Simulation summary

trigonal SiC [No. 156]; DFT (r2SCAN); computed Eg^dir 2.608 eV; vs measured: SiC (cubic, F-43m): smallest direct gap = 6.0 eV (300 K)
trigonal Mo4SSeTe6 [No. 156], -0.8% biaxial strain in the (0001) plane; hybrid DFT (HSE06); computed band gap Eg 0.61 eV
trigonal PbGe11 [No. 156]; DFT-PBEsol; compression modulus 61 GPa
hexagonal Sc2GaN3 [No. 187], P3m1 order with 33% unlike pairs; HSE03; computed Eg^dir 1.760 eV
LiMgP [P4/nmm]; BLYP; effective mass of electrons 0.48 m_e
NaCr4Co3O12 [Im-3]; DFT (r2SCAN); max. atomic spin moment ms 2.600 Bohr magnetons
YGa4AlN6 [Cm]; SevenNet-l3i5 (machine-learned potential); G_VRH 69.95 GPa; Young's modulus E in the Hill approximation 182.2 GPa; Poisson's ratio (Voigt–Reuss–Hill average) 0.302; longitudinal acoustic velocity (polycrystalline average) 6.820 km/s; isotropic aggregate VS 3.631 km/s; Debye temperature from elastic constants 520.6 K
wurtzite GaSb [P63mc], +2.4% uniaxial strain along [11-20]; DFT (r2SCAN); computed Eg^dir 0.207 eV; vs measured: GaSb (P63mc): band gap = 0.84 eV (nanostructure, monochromated valence EELS onset)
rhombohedral YGaAl2O6 [No. 155], +2% biaxial strain in the (0001) plane; DFT-PBE; average volume per atom 10.9 A^3/atom
rhombohedral TiWCO [No. 160]; WC; D(E) averaged from about 0.2 eV below to about 0.2 eV above EF 0.243 states/eV per atom; average vF 6.176 10⁵ m/s
tetragonal Pb2ZrNbO6 [No. 99], +2.4% biaxial strain in the (001) plane; DFT (r2SCAN); average volume per atom 14.6 A^3/atom
tetragonal PbZrO3 [No. 99]; DFT-PBEsol; effective mass of electrons 0.33 m_e
orthorhombic ordered Sn0.5Ge0.5Te [No. 31], at 4 GPa; rev-vdW-DF2; cell length a 4.197 Å; b-axis lattice constant 11.55 Å; c-axis length 4.442 Å; ρ 6.889 g/cc; nearest-neighbor distance averaged over all atoms 2.865 Å
2H-CuAlO2 [No. 194]; GW (G0W0@PBE); computed Eg^dir 3.015 eV
orthorhombic Li2TiMoO6 [No. 25]; DFT (r2SCAN) (remark: doubtful: it includes the strain energy of another functional's geometry); formation energy from the elements -2.49 eV/atom
FeRhPtAl [Pmmm], +3% uniaxial strain along [010]; DFT-PBEsol; total magnetic moment per atom 0.95 μ_B/atom
Ni9Al3C [P4/mmm], -2.4% biaxial strain in the (001) plane; DFT-PBE; lattice strain perpendicular to the (001) planes 3.078 %
SrCaHf2O6 [P4/mmm]; MACE-MPA-0 (machine-learned potential); G_VRH 89.05 GPa; Young's modulus E in the Hill approximation 226.9 GPa; elastic stiffness coefficient c11 339.8 GPa; elastic stiffness coefficient c12 81.91 GPa; elastic stiffness coefficient c13 80.09 GPa; elastic stiffness coefficient c33 341.8 GPa
Li2GeCrS6 [R3]; PET-OMat-S (machine-learned potential); average volume per atom 18.4 A^3/atom
monoclinic AgGaSSe [No. 6]; DFT (r2SCAN); D(E) averaged from about 0.2 eV below to about 0.2 eV above EF 0.332 states/eV per atom
monoclinic Pt3NiSi4 [No. 6], -2% biaxial strain in the (001) plane; DFT-PBE; cell length a 5.390 Å; b-axis lattice constant 3.498 Å; c-axis length 6.070 Å; ρ 10.97 g/cc; nearest-neighbor distance averaged over all atoms 2.386 Å; shortest Si nearest-neighbour distance 2.351 Å
tetragonal WSO6 [No. 99]; DFT-PBE (remark: doubtful); hole conductivity effective mass (directional harmonic mean) 1.454 m_e
orthorhombic Fe3Co2Ni [No. 65]; DFT-PBEsol; cell length a 3.795 Å; b-axis lattice constant 11.40 Å; c-axis length 3.035 Å; ρ 8.707 g/cc; nearest-neighbor distance averaged over all atoms 2.420 Å; shortest Fe nearest-neighbour distance 2.410 Å
trigonal CoNi2Sn6 [No. 164]; WC (remark: doubtful: it includes the strain energy of another functional's geometry); formation energy from the elements -0.18 eV/atom
cubic V6CoNi [No. 200], +1% uniaxial strain along [001]; DFT-PBE; D(E) averaged from about 0.2 eV below to about 0.2 eV above EF 1.048 states/eV per atom
HfN [P63/mmc]; MACE-MPA-0 (machine-learned potential); compression modulus 271 GPa; vs measured: HfN (Fm-3m): bulk modulus = 260 GPa
rhombohedral Pt4Pd [No. 166]; SCAN; D(E) averaged from about 0.2 eV below to about 0.2 eV above EF 1.723 states/eV per atom
orthorhombic In2Ga3AlSb6 [No. 25], +1.2% biaxial strain in the (100) plane; DFT-PBEsol; cell length a 4.383 Å; b-axis lattice constant 13.46 Å; c-axis length 6.334 Å; ρ 5.316 g/cc; nearest-neighbor distance averaged over all atoms 2.701 Å; shortest In nearest-neighbour distance 2.805 Å
tetragonal YTaO4 [No. 115]; DFT-PBE (remark: doubtful); effective mass of electrons 0.69 m_e
orthorhombic Pt2NiSb2 [No. 72]; DFT-PBE; total magnetic moment per atom 0.00 μ_B/atom
orthorhombic Al3GaSb2As2 [No. 35], +1.2% biaxial strain in the (001) plane; HSE06@PBE; computed Eg^dir 1.087 eV
monoclinic In3Ga3Sb2As4 [No. 6]; MACE-MPA-0 (machine-learned potential) (remark: without LO-TO splitting); top zone-centre optical mode 232 cm^-1